Benchmark for RbSb (P212121)

Formation energy. Calculations give -0.437 eV/atom with RPBE, -0.445 eV/atom with vdW-DF-cx, -0.493 eV/atom with HSE06+D3, -0.41 eV/atom with PBE+D3, -0.417 eV/atom with PBEsol, -0.572 eV/atom with r2SCAN+D3, -0.492 eV/atom with HSE06, -0.578 eV/atom with r2SCAN, -0.456 eV/atom with rVV10, -0.433 eV/atom with PBE, -0.358 eV/atom with revPBE+D3, -0.454 eV/atom with LDA, -0.514 eV/atom with PBE0 and -0.53 eV/atom with the RPA on formation and cohesion (on r2SCAN's orbitals). Experiment gives -100 kJ/mol, or -0.5182 eV/atom (formation enthalpy, 298.15 K, National Bureau of Standards selected value).

Density. Calculations give 4.11 g/cm³ with r2SCAN+rVV10, 3.83 g/cm³ with PBE, 3.96 g/cm³ with r2SCAN, 4.12 g/cm³ with HSEsol and 3.926 g/cm³ with HSE06. Experiment gives 4.08 g/cm³ (X-ray).

Volume. Calculations give 46.42 Å³/atom with vdW-DF2, 43.43 Å³/atom with r2SCAN, 41.73 Å³/atom with vdW-DF-cx, 43.83 Å³/atom with HSE06, 39.17 Å³/atom with LDA, 44.67 Å³/atom with SevenNet-l3i5 (machine-learned potential), 47.82 Å³/atom with revPBE, 43.68 Å³/atom with PBE0, 43.19 Å³/atom with r2SCANh, 42.64 Å³/atom with r2SCAN+D4, 41.79 Å³/atom with PET-OMAD-S (machine-learned potential), 44.93 Å³/atom with PBE, 41.81 Å³/atom with PBEsol and 48.58 Å³/atom with BLYP. In the lab it is 42.17 Å³/atom (diffraction).

Band gap. Calculations give 1.44 eV with G0W0@r2SCAN, on the r2SCAN+rVV10 structure, 1.53 eV with B3LYP, on the r2SCAN+rVV10 structure, 1.73 eV with PBE0, 1.08 eV with HSE06 with spin-orbit coupling, on the r2SCAN+rVV10 structure, 0.83 eV with r2SCAN, 0.80 eV with r2SCAN, corrected for spin-orbit coupling, 1.27 eV with HISS, on the r2SCAN+rVV10 structure, 1.89 eV with r2SCAN0, 0.57 eV with revPBE, 1.10 eV with HSE06, 0.56 eV with LDA, 0.55 eV with PBE, 0.57 eV with PBEsol and 1.24 eV with G0W0@PBE, on the r2SCAN+rVV10 structure. Measurements give 0.88 eV.